DFT results

In2AlAs3 (Imm2); r2SCAN+rVV10; formation energy from the elements -0.44 eV atom⁻¹
Mg2In3CrS8 (R-3m); hybrid DFT (HSE06); calculated minimum direct energy gap 2.60 eV
Mg2CdZn2Se5 (Imm2), (1 0 0) face; DFT (r2SCAN); surface energy γ 0.45 J/m²
NaLuO2 (R-3m); an optimally tuned hybrid (PBE-based); optimally tuned short-range exact-exchange fraction 29.0 %; spatial spread of the Wannier orbital on which the hybrid functional is tuned 1.14 Å²
BiScSe2 (R-3m); r2SCAN+rVV10; formation energy from the elements -1.23 eV atom⁻¹
RaY2O2 (I4/mmm), (1 0 5) face; r2SCAN+rVV10 (remark: perhaps lowered by a distortion); surface energy γ 0.65 J/m²
AgGe3Te4 (Pm); DFT (r2SCAN); total magnetic moment per atom 0.00 Bohr magnetons per atom
elpasolite Cs2NaMoCl6; hybrid DFT (HSE06); calculated minimum direct energy gap 3.62 eV; ρ_calc 3.40 g cm⁻³; formation energy ΔE_cp relative to the most competing phases -13 meV atom⁻¹
NaBa4Al2B8O18Br3 (P42nm); r2SCAN0, of the electrons alone, at long wavelengths; birefringence magnitude 0.020; refractive index (RI) 1.662
nickel germanate (Fd-3m), (3 1 1) face; r2SCAN+U+rVV10; surface energy γ 2.09 J/m²
Cs2CdSnTe4 (I-42m); r2SCAN+rVV10; bulk elastic modulus 19 GPa
LiNiRhF6 (P42nm); Boltzmann equation in r2SCAN+U (remark: without scattering by spins); κ_L,max/κ_L,min (r2SCAN+U, 300 K) 1.17; lattice thermal conductivity along the least conductive direction at 300 K (r2SCAN+U) 6.63 W/(m·K); r2SCAN+U BTE lattice thermal conductivity κ_lat at 300 K, averaged over x, y and z 7.01 W/(m·K)
iron(II) titanate (P-1), start: r²SCAN+U; G₀W₀@r2SCAN+U with spin-orbit coupling; E_g (G0W0+SOC, starting from r2SCAN+U) 1.80 eV; CBM spin splitting (G0W0+SOC, r²SCAN+U starting point) 0.00 eV
Ga2SnTe (I-42d); QSGW; calculated band gap E_g 0.82 eV
Mg3HgSe4 (I-42m); r2SCAN+rVV10; G-modulus 16 GPa; elastic modulus 43 GPa
K2CuCl5 (I4mm), (1 1 2) face; r2SCAN+rVV10 (remark: may be polar); surface energy γ 0.24 J/m²
Cs2Cd2S3 (C2/m); strained cells' stresses (r2SCAN+rVV10); longitudinal modulus C_L as entered in AMSET 44 GPa
Sr2Y2O5 (Pbam); DFT (r2SCAN); optical dielectric constant calculated with r2SCAN 3.60
V2Si (Pnma); DFT-PBEsol; ρ_calc 5.55 g cm⁻³; formation energy ΔE_cp relative to the most competing phases 59 meV atom⁻¹; DOS at the Fermi level 0.51 per eV per atom [experiment: V2Si (phase not stated): density 5.48 g/cm³ (288 to 298 K)]
BeHgSi2As4 (I-4), (100) surface; DFT (r2SCAN); valence band maximum below the vacuum level 5.13 eV
tetragonal Mn2Sb (P4/nmm); DFT (r2SCAN); formation energy from the elements -0.17 eV atom⁻¹ [experiment: formation enthalpy -7.8 kcal/mol (298 K)]
Zr3O2 (R-3c); r2SCAN, for the best-conducting or the mean polarisation (remark: above a zero of ε1 at 0.24 eV that is too damped to count); lowest plasmon energy (best-conducting or mean polarization) 14.91 eV
Rb2S (Pnma); HSE06+D3; atomic volume 32.4 Å3/atom [experiment: Rb2S (Fm-3m): volume 37.31 Å³/atom (diffraction)]
BaCu3O4 (Cmmm); r2SCAN+U; ρ_calc 5.44 g cm⁻³; formation energy ΔE_cp relative to the most competing phases 9 meV atom⁻¹
Ca2BiO2(AsO4) (Cmc21); strained cells' levels (r2SCAN, without spin-orbit coupling); deformation potential constant E_1 for electrons 2.2 eV
Mg6VO8 (Fm-3m); hybrid DFT (HSE06); maximum phonon frequency ω_max at Γ (HSE06, no NAC) 676 cm-1; IR intensity of the strongest mode (HSE06) 5028 km/mol per formula unit; volume-normalized sum of all IR mode intensities calculated with HSE06 69.34 km/mol per Å³; fraction of the total IR intensity in the strongest line (HSE06) 49 %; strongest IR-active phonon frequency from the HSE06 hybrid functional 400 cm-1
Ga4GeAs2Te (I-42m); r2SCAN+rVV10; calculated band gap E_g 0.64 eV
AlGeTe3 (R-3); r2SCAN+D4; G-modulus 17 GPa; elastic modulus 42 GPa
Pr2Co14Al3 (R-3m); DFT-PBEsol; average phonon-limited current spin polarization 79 %; maximum current spin polarization in any direction (electron–phonon scattering only) 80 %; magnitude of the mean phonon-limited current spin polarization 79 %; smallest principal value of the phonon-limited resistivity tensor at 300 K 42.13 micro-ohm cm
Fe4Co3Ge (R-3m), (10-14) face; DFT (r2SCAN); surface energy γ 1.95 J/m²
ZrNb3C4 (R-3m); PBEsol with the coupling to phonons; Sommerfeld coefficient 11.21 mJ/(mol K²)
Cs2HgAsBr6 (Fm-3m), (2 1 1) face; r2SCAN+rVV10; surface energy γ 0.18 J/m²